(221̄)-oriented triclinic PbBiGaHf₂Ti₃O₁₆ surface [P1̄]
functional: band alignment in G0W0 (on r²SCAN's bands)
G₀W₀ ionisation potential (IP): 8.54 eV
E_vac − E_CBM (G0W0, most stable face): 5.33 eV

orpiment (arsenious sulfide), (010) surface plane, against: CdTe
functional: band alignment in G0W0 (on r²SCAN's bands)
G₀W₀ ionisation potential (IP): 6.61 eV
electron affinity χ at the G_0W_0 level: 3.95 eV
electron injection barrier from CdTe at the most stable face (G0W0): 0.54 eV
G0W0 valence band offset (hole barrier) from CdTe at the most stable surface: 0.33 eV
lower of the electron and hole barriers from CdTe (G0W0): 0.33 eV

(010)-oriented monoclinic PbGaF₇ surface [C2/m]
functional: band alignment in G0W0 (on r²SCAN's bands)
G₀W₀ ionisation potential (IP): 13.32 eV
E_vac − E_CBM (G0W0, most stable face): 8.50 eV

rock-salt SrTe [Fm-3m], (100) surface
functional: band alignment in G0W0 (on r²SCAN's bands)
G₀W₀ ionisation potential (IP): 5.78 eV
E_vac − E_CBM (G0W0, most stable face): 2.49 eV
measured: SrTe (Fm-3m): electron affinity 2.4 eV (temperature dependence of conductivity and thermionic emission)

(101)-oriented monoclinic Sr₄YBi₂AlO₁₂ surface [P2₁/c]
functional: band alignment in G0W0 (on r²SCAN's bands)
G₀W₀ ionisation potential (IP): 6.18 eV
electron affinity χ at the G_0W_0 level: 2.54 eV
G₀W₀ band-edge margin for HER at pH 7: 1.49 eV
hole driving force for water oxidation (G0W0, pH 7): 0.93 eV
min(HER margin, OER margin) at pH = 7 (G0W0, lowest-energy facet): 0.93 eV

Sc6WO12 [R-3], (0001) surface
functional: band alignment in G0W0 (on r²SCAN's bands)
G₀W₀ ionisation potential (IP): 8.08 eV

(010)-oriented monoclinic Sr₃Si₂O₇ surface [P2₁/c]
functional: G0W0@r²SCAN, with the vacuum from r²SCAN
remark: about 1.7 eV more on a face of like energy
G₀W₀ ionisation potential (IP): 6.71 eV
electron affinity χ at the G_0W_0 level: -0.35 eV

(001)-oriented orthorhombic GaOF surface [Pmmn]
functional: band alignment in G0W0 (on r²SCAN's bands)
G₀W₀ ionisation potential (IP): 9.84 eV
E_vac − E_CBM (G0W0, most stable face): 4.04 eV